[GLLB-SC] pyrite-type tin dioxide, (111) in-plane biaxial strain of +1%: calculated minimum direct band gap = 2.132 eV; vs expt.: unstrained SnO2 (rutile, P42/mnm): band gap 3.7 eV (0 K)
[PET-MAD-S 1.6 (machine-learned potential)] delta-tantalum nitride (space group No. 225) (remark: without LO-TO splitting): top zone-centre optical mode = 401 1/cm
[PBEsol] MoN (space group P63/mmc), -1.6% biaxial strain in the (0001) plane: lowest zone-centre optic mode frequency (negative when imaginary) = 119.5 1/cm
[Stillinger-Weber (force field)] Cd₃S₂Se (space group No. 156): average volume per atom = 26 Å³/atom
[PBEsol] HgPbSTe (space group R3m): E_f = -0.2 eV/atom
[LDA] copper aluminum chromium sulfide (CuAlCr₄S₈) (space group No. 216) (remark: doubtful: it includes the strain energy of another functional's geometry): E_f = -0.8 eV/atom
[PBE] ThCr2Si2-type Pd₂BaAs₂, constrained to the CaPd₂As₂ lattice: average distance from each atom to its closest neighbor = 2.693 Å, Ba-site bond length averaged over the 16 nearest neighbours = 3.349 Å
[PBE] intermetallic AgCuAu₂Sn₂ (space group No. 71), ε_[001] = +0.75%, uniaxial: maximum distance from Sn to its first-shell neighbors = 3.114 Å
[r2SCAN] CsCl-type MgPd: calculated band gap = 0.0 eV
[PET-MAD-S 1.6 (machine-learned potential)] ordered Ge₀.₈Si₀.₂ (space group No. 74), (010) in-plane biaxial strain of -2.25%: average volume per atom = 22 Å³/atom
[PET-OMAD-S (machine-learned potential)] niobium titanium germanide (NbTi₃Ge₄) (space group No. 47): Hill shear modulus = 39.01 GPa, isotropic Young's modulus in the Voigt–Reuss–Hill (VRH) scheme = 106.0 GPa
[PBE] α-tin: DOS within ~0.2 eV of EF = 0.060 states/eV per atom, Hill shear modulus = 21.34 GPa, isotropic Young's modulus in the Voigt–Reuss–Hill (VRH) scheme = 53.72 GPa, single-crystal elastic constant C11 = 57.49 GPa, single-crystal elastic constant C12 = 26.87 GPa, single-crystal elastic constant C44 = 26.67 GPa; vs expt.: C11 69 GPa (inelastic neutron scattering), C12 29.3 GPa (semiconducting form), C44 36.2 GPa (gray tin); Sn (I41/amd): Young's modulus 44.3 GPa (tensile); Sn (tetragonal, I41/amd): shear modulus 18.4 GPa
[PBE+D3(BJ)] ordered AuI₀.₅Br₀.₅ (space group No. 109): E_f = -0.2 eV/atom
[PBEsol] magnesium aluminum oxide (Mg₃Al₂O₆) (space group No. 160): a = 3.148 Å, c-axis lattice parameter = 40.42 Å, ρ = 3.202 g/cm3, average distance from each atom to its closest neighbor = 1.920 Å, minimum first-shell distance around O = 1.817 Å, maximum distance from O to its first-shell neighbors = 2.034 Å
[PBEsol] In4NAs3 (space group Amm2): ρ = 5.897 g/cm3, average distance from each atom to its closest neighbor = 2.404 Å, a = 4.086 Å, b = 8.259 Å, c-axis lattice parameter = 11.65 Å, N-site bond length averaged over the 4 nearest neighbours = 2.282 Å
[PBE+D3(BJ)] In (indium) (space group No. 139), (001) in-plane biaxial strain of +3%: DOS within ~0.2 eV of EF = 0.492 states/eV per atom, average Fermi velocity = 13.72 10⁵ m/s
[PET-OMAD-S (machine-learned potential)] ordered Nb₀.₅Ta₀.₅Al₃ (space group No. 12): Hill shear modulus = 85.73 GPa, isotropic Young's modulus in the Voigt–Reuss–Hill (VRH) scheme = 207.5 GPa
[PBE] Pt₃MgN₃F₃ (space group No. 6): DOS within ~0.2 eV of EF = 0.334 states/eV per atom
[PET-MAD-S 1.6 (machine-learned potential)] sodium silver oxide (NaAgO) (space group No. 216), (001) in-plane biaxial strain of -1% (remark: without LO-TO splitting): top zone-centre optical mode = 256 1/cm
[PBEsol] ordered Zr₀.₅Ti₀.₅O₂ (space group No. 166): a = 3.514 Å, c-axis lattice parameter = 16.79 Å, ρ = 5.635 g/cm3, average distance from each atom to its closest neighbor = 2.087 Å, minimum first-shell distance around Zr = 2.166 Å, maximum distance from Zr to its first-shell neighbors = 2.185 Å; vs expt.: Zr0.5Ti0.5O2 (orthorhombic, Pbcn): density 5.15 g/cm³ (theoretical density from unit cell)
[HSE06@PBE] tin platinum sulfide (SnPtS₄) (space group No. 74): calculated band gap = 1.6 eV
[PBE] WGe2SiO8 (space group Cmm2) (remark: doubtful: it includes the strain energy of another functional's geometry): E_f = -1.8 eV/atom
[PBEsol] B2 ruthenium aluminide (space group No. 221), (001) in-plane biaxial strain of -3%: ρ = 8.315 g/cm3, average distance from each atom to its closest neighbor = 2.554 Å, minimum first-shell distance around Ru = 2.554 Å, maximum distance from Ru to its first-shell neighbors = 2.554 Å, strain perpendicular to the (001) plane = 3.101 %; vs expt.: unstrained RuAl (B2, Pm-3m): density 7.95 g/cm³
[PBE] PdCuAuIn (space group F-43m), at 5 GPa: average volume per atom = 16 Å³/atom
[PBE] SnGeSi₆O₁₆ (space group No. 5), (010) in-plane biaxial strain of -1%: directional harmonic mean hole mass ⟨1/mh*⟩⁻¹ = 3.323 m0
[PBE] ordered PtGe₀.₅Si₀.₅ (space group No. 26): maximum distance from Si to its first-shell neighbors = 2.994 Å
[PBE] CuPt-ordered In₀.₅Ga₀.₅As, +2.4% biaxial (0001) strain at constant perpendicular cell length: average distance from each atom to its closest neighbor = 2.573 Å, minimum first-shell distance around As = 2.506 Å, maximum distance from As to its first-shell neighbors = 2.699 Å
[rigid-ion Morse (force field)] Cu2O (space group Pn-3m), +2.4% biaxial strain in the (001) plane: energy difference ΔE with respect to the unstrained lattice = -1.237 meV atom⁻¹, mean in-plane stress σ∥ (positive = tensile) = -0.662 GPa
[PBE] 2H-gallium phosphide, (10-10) in-plane biaxial strain of +0.8%: electron band mass = 0.18 m0; vs expt.: unstrained GaP (zincblende, F-43m): electron mass 0.35 m_e (X minimum)
[RPBE] hcp Ag (space group P63/mmc): DOS within ~0.2 eV of EF = 0.296 states/eV per atom, average Fermi velocity = 13.19 10⁵ m/s
[PBE] tantalum tungsten molybdenum phosphide (TaWMo₂P₄) (space group No. 187): E_f = -0.1 eV/atom
[LDA] intermetallic TaW₃ (space group No. 223), (110) in-plane biaxial strain of -1%: average volume per atom = 16 Å³/atom